PW91 predicts that the (001) surface of W2Mo (I4/mmm) (18.9 Å film) has an electronic density of states near the Fermi level (within about 0.2 eV) of 0.794 states/eV per atom.
DFT-PBE gives a neutral Ta vacancy in tetragonal TaSiAs (P4/nmm, tetragonal) (24-site supercell) an electronic density of states near the Fermi level (within about 0.4 eV) of 0.273 states/eV per atom.
PBE+D3(BJ) predicts that a two-dimensional (2D) nanosheet of monoclinic NiPS₃ (C2/m, monoclinic) (2 layers thick) (remark: not the ground state; doubtful) has an E_vac − E_F of 5.18 eV.
DFT-PBEsol predicts that a (110) film of IrCoAl2 (about 8 Å thick, with Ti for the outermost Al) has an E_vac − E_F of 4.72 eV.
CHGNet 0.3.0 (machine-learned potential) gives the orthorhombic RuY₃ (100) surface (Pnma, orthorhombic) (d_slab = 7.2 Å) a specific surface energy of 0.71 J m⁻².
PBEsol+D3 predicts that the (11-20) surface of Ga4AlSb5 (R3m) (8.8 Å film) has an IP of 4.54 eV.
rev-vdW-DF2 gives a two-dimensional (2D) nanosheet of α-GeSe (layer count 1) a conduction band minimum below the vacuum level of 3.54 eV. Measurements on GeSe (Pnma) find an electron affinity of 4.27 eV (ionisation energy less the band gap).
PET-OMat-S (machine-learned potential) gives orthorhombic CoFe₃ (Pmma, orthorhombic) an atomic volume of 11.5 Å³ per atom.
DFT-PBE predicts that cubic WIn₃ (Fm3̄m, cubic) has a formation energy from the elements of 0.93 eV per atom.
DFT-PBE predicts that the monoclinic AlAu (010) surface (P2₁/m, monoclinic) (d_slab = 8.7 Å) has a specific surface energy of 1.01 J m⁻².
DFT (LDA) predicts that a Nb-on-Ti substitution in monoclinic ordered Zr₀.₅Ti₀.₅O₂ (C2/m, monoclinic) (substituted fraction x = 1/6) (remark: doubtful: it includes the strain energy of another functional's geometry) has an energy of substitution of 2.38 eV.
HSE06@PBE predicts that the rock-salt NaH (001) surface (d_slab = 16.8 Å) has a calculated minimum direct band gap of 4.699 eV.
vdW-DF-cx predicts that rhombohedral AlRh (R3̄m, rhombohedral) (remark: doubtful) has an electronic density of states near the Fermi level (within about 0.4 eV) of 0.298 states/eV per atom.
DFT-PBEsol predicts that LaRhO3 (Pnma) has an atomic volume of 12.3 Å³ per atom. Measurements on it find a volume of 12.43 Å³/atom (294 K, diffraction).
TPSS predicts that the thortveitite-type V₂Cd₂O₇ (110) surface (d_slab = 5.5 Å) has an IP of 7.26 eV.
SevenNet-l3i5 (machine-learned potential) gives a neutral Ag vacancy in hexagonal Ag2O (P-3m1) (27-atom cell, O-rich) a defect formation energy of 1.38 eV.
DFT-PBE gives the orthorhombic ordered Ge₀.₅Si₀.₅O₂ (010) surface (Cmmm, orthorhombic) (d_slab = 9.2 Å) a conduction band minimum below the vacuum level of 5.96 eV.
DFT (LDA) predicts that monoclinic Zn₄SnMgO₆ (Cm, monoclinic) has an atomic volume of 12.2 Å³ per atom.
DFT-PBE gives the (11-20) surface of Sn2Pb3Si3 (P3m1) (6.6 Å film) a specific surface energy of 0.12 J m⁻².
DFT-PBEsol predicts that monoclinic Nb₂O₅ (Cm, monoclinic) has a formation energy from the elements of -2.73 eV per atom. Measurements on Nb2O5 (high-temperature form, P2/m) find a formation enthalpy of -454 kcal/mol (298 K).
DFT-PBE predicts that the trigonal SnGe₂SeTe₂ (010) surface (P3m1, trigonal) (d_slab = 4.2 Å) has an IP of 4.74 eV.
DFT-PBE predicts that K5Ca2Bi3 (I4/mmm) has an atomic volume of 42.2 Å³ per atom.
HSE06@PBE predicts that P substituting for N (site 1 of 2) in Na2LiN3C3O3 (Cm) (1 in 9) has a calculated maximum gap around the Fermi energy of 4.766 eV and a calculated highest occupied to lowest unoccupied eigenvalue gap of 4.766 eV.
DFT-PBEsol gives the (110) surface of zinc-blende HfC (F-43m) (3.5 Å film) a specific surface energy of 2.10 J m⁻². When HfC (phase not stated) is measured, the mean surface energy is 2.13 J/m² (1723 K, multiphase equilibrium).